DFT results

The (11-20) surface of PdTeSe (space group P3m1, No. 156) (9.8 Å thick layer) was studied in GGA-PBE, where its vacuum work function equals 4.6 eV.

dicobalt boride (Co2B) (space group I4/mcm, No. 140) was studied in DFT-LDA, where its mean density of states in a window of roughly ±0.2 eV centred on EF equals 1.125 states/eV per atom, its spin polarisation in the vicinity of the Fermi level equals -48.50 % and its maximum local spin moment equals 0.796 μB. Measurements on it find an ordered moment of 0.81 μB (single crystal, for Co, magnetometry).